Computed values

Mg₂Zn₂SSe₃ (P3m1), +0.5% (0001) biaxial strain
functional: PBEsol
volume: 23 Å³ per atom

Pb₆S₅Se (C2/m)
functional: PBEsol
volume: 26 Å³ per atom

Mg₂ZnO₃ (P6̄m2)
functional: rigid-ion Morse (force field)
volume: 11 Å³ per atom

NbW₂MoSe₈ (Pmm2), -1.5% (010) biaxial strain
functional: PBE+D3(BJ)
volume: 20 Å³ per atom

YAlTaNbO₈ (P2)
functional: r2SCAN
volume: 11 Å³ per atom

BaSe (P63/mmc), at 0.5 GPa, started as P63/mmc
functional: PET-OMat-S (machine-learned potential)
volume: 36 Å³ per atom
experiment: BaSe (Fm-3m) at ambient pressure: volume = 35.94 Å³/atom (diffraction)

Co₂AgCu₂ (R3̄m), +2.4% (0001) biaxial strain
functional: EAM (force field)
volume: 13 Å³ per atom

HfZr₃C₃N (R3m)
functional: r2SCAN
volume: 13 Å³ per atom

YSc₂Al₂N₅ (R3m)
functional: PBEsol
volume: 11 Å³ per atom

ScB₂P₃ (Cmcm)
functional: rev-vdW-DF2
volume: 14 Å³ per atom

TiMoSi₂ (Pmc2₁)
functional: optB88-vdW
volume: 15 Å³ per atom

PbZnSeTe (Fmmm), at a pressure of 4 GPa
functional: PBEsol
volume: 23 Å³ per atom

Y₂O₂Se (P3̄m1), under uniaxial strain of -1% in the [0001] direction
functional: PBE
volume: 17 Å³ per atom

Sn5S3Se7 (Cm)
functional: rev-vdW-DF2
volume: 26 Å³ per atom

CoPtNi2Si4 (Pm)
functional: r2SCAN
volume: 13 Å³ per atom

GeSi₃O₈ (C2/m)
functional: rigid-ion Morse (force field)
volume: 9 Å³ per atom

SiWO₅ (Pm)
functional: PET-OMAD-S (machine-learned potential)
volume: 13 Å³ per atom

FeCoPtNi (Pmmm)
functional: EAM (force field)
volume: 12 Å³ per atom

Sn7Si9 (R3m), -4.5% biaxial strain in the (0001) plane
functional: GFN1-xTB (tight binding)
volume: 25 Å³ per atom

HfGe3O8 (Cmmm), -3.6% biaxial strain in the (001) plane
functional: r2SCAN
volume: 10 Å³ per atom

HgSTe₄ (Pmmn)
functional: r2SCAN
volume: 33 Å³ per atom

Zn₂HfZrO₆ (Fm3̄m)
functional: PBEsol
volume: 13 Å³ per atom

dhcp Al
functional: PBEsol
volume: 16 Å³ per atom
experiment: Al (Fm-3m): volume = 16.41 Å³/atom (diffraction)

PdSn4 (Ccce), -1.5% biaxial strain in the (100) plane
functional: PBE
volume: 24 Å³ per atom
experiment: unstrained PdSn4 (Ccce): volume = 23.55 Å³/atom (diffraction)